Simulation summary

BaCo₂NbN₃ (barium cobalt niobium nitride) [P2₁/m] was studied in DFT-HSE06, where its density equals 6.56 g/cm³. Cu₂RuO₆ (copper ruthenium oxide) [P4₂/mnm] was studied in DFT-r2SCAN, where its formation energy equals -0.69 eV/atom. Within r2SCAN+rVV10, Tl₂Hg₂Cd₄Te₇ (thallium mercury cadmium telluride) [P4₂nm] is found to have a shear modulus of 7 GPa and a Young's modulus of 20 GPa. Fe2AlB2 [Cmmm] was studied in DFT-PBEsol, where its shear modulus equals 132 GPa and its Young's modulus equals 328 GPa. As measured, it has a shear modulus of 107.7 GPa (298 K, mechanical resonance) and a Young's modulus of 264.5 GPa (298 K, mechanical resonance). Within DFT-r2SCAN, CaAgSe₂ (calcium silver selenide) [P2₁/c] is found to have a volume of 23.1 Å³/atom. Within DFT-r2SCAN, MgCo₃Zn₂ intermetallic [P-62m] is found to have a volume of 12.7 Å³/atom. Mo5Si2 [I41/amd] was studied in DFT-r2SCAN, where its volume equals 14.4 Å³/atom. Within DFT-r2SCAN, KGd₄H₃Br₈ [Pm] is found to have a volume of 28.6 Å³/atom.